Compound; Symmetry; System; Functional; Remark; Result; lab value
ordered Al0.5In0.5P; P4/mmm; -; DFT (r2SCAN); -; average volume per atom 18.6 A^3/atom; -
6H-SiC; -; initially P63mc, polymorph 2; PET-OMAD-S (machine-learned potential); -; relative total energy (R3m phase taken as zero) 0.29 meV/atom; -
IrPtSi2; P21/m; +0.75% (001) biaxial strain; DFT (PBE); -; "a-axis lattice constant 5.514 Å; unit-cell edge length b 3.606 Å; cell parameter along the c axis 6.057 Å; ρ 12.23 g/cc; average nearest-neighbour interatomic distance 2.426 Å; shortest Ir–neighbor distance in the first coordination shell 2.412 Å"; -
ReNbTe4; P-6m2; at 4 GPa; rev-vdW-DF2; -; near-Fermi-level density of states (DOS, window half-width ≈ 0.2 eV) 0.816 states/eV per atom; -
Y2TaNbO8; P-4m2; biaxially strained by -1.5% in the (100) plane, cell otherwise fixed; HSE06@PBE; -; theoretical band gap 3.93 eV; -
Ge5C3; P3m1; -; DFT (PBE); -; ΔE_f 0.50 eV atom⁻¹; -
rhombohedral In2O3; -; -; PET-MAD-S 1.6 (machine-learned potential); -; average volume per atom 12.7 A^3/atom; volume = 12.61 Å³/atom (diffraction)
GaPbTe; R-3m; -0.5% (0001) biaxial strain; rev-vdW-DF2; -; "near-Fermi-level density of states (DOS, window half-width ≈ 0.2 eV) 0.527 states/eV per atom; strain energy per atom 0.303 meV/atom; average in-plane stress (tensile positive) -0.322 GPa"; -
MgCdTe2; R3m; -; DFT (PBEsol); without LO-TO splitting; top zone-centre optical mode 248 cm⁻¹; -
VCl3; -; 2D sheet; DFT (r2SCAN); -; electron affinity (EA) 5.96 eV; -
Bi2Se; P-3m1; +1% (0001) biaxial strain; r2SCAN+D3(BJ); -; strain perpendicular to the (0001) plane -1.055 %; -
AgCuAs2S2; Pmn21; +0.5% (001) biaxial strain; DFT (r2SCAN); doubtful: so small a gap may close between the k-points; theoretical band gap 0.06 eV; -
Heusler ScAg2In; -; -; revPBE; -; "near-Fermi-level density of states (DOS, window half-width ≈ 0.2 eV) 0.409 states/eV per atom; mean magnitude of the group velocity on the Fermi surface 6.074 10⁵ m/s"; -
ordered TiSi0.75Ge0.25; C2/m; -; DFT (PBE); -; ΔE_f -0.51 eV atom⁻¹; -
WS2; -; 2D sheet, +1.6% equibiaxial in-plane strain; DFT (PBE); -; electron affinity (EA) 4.19 eV; -
Rb2CsScF6; I4/m; +2.4% biaxial strain in the (110) plane; DFT (PBEsol); -; average volume per atom 20.7 A^3/atom; -
Sn2GeSi3N8; Pm; -1% (001) biaxial strain; DFT (PBEsol); -; theoretical band gap 1.89 eV; -
Ba2HgTeO6; Fm-3m; -; rSCAN; -; theoretical min. direct gap 0.418 eV; -
GaBiTe4; P2/m; -; DFT (LDA); -; theoretical band gap 0.00 eV; -
β-Sn3N4; P63/m; -; hybrid DFT (HSE06); -; theoretical min. direct gap 1.369 eV; Sn3N4 (γ, spinel, Fd-3m): band gap = 1.6 eV (direct, approximate)
hexagonal La2O3; -; -; hybrid DFT (HSE06); -; theoretical min. direct gap 5.377 eV; La2O3 (C-form, Ia-3): optical gap = 5.6 eV (film, onset of strong absorption, UV absorption edge)
NbReS3Se; P3m1; -; DFT (r2SCAN); -; near-Fermi-level density of states (DOS, window half-width ≈ 0.2 eV) 0.739 states/eV per atom; -
NaFe3O2F6; P21/c; -; DFT (r2SCAN); -; net spin moment 0.00 μ_B/atom; -
anatase (TiO2); -; at a pressure of 4.5 GPa; MS2; doubtful: it includes the strain energy of another functional's geometry; relative enthalpy ΔH vs. the Fd-3m polymorph -501.7 meV/atom; -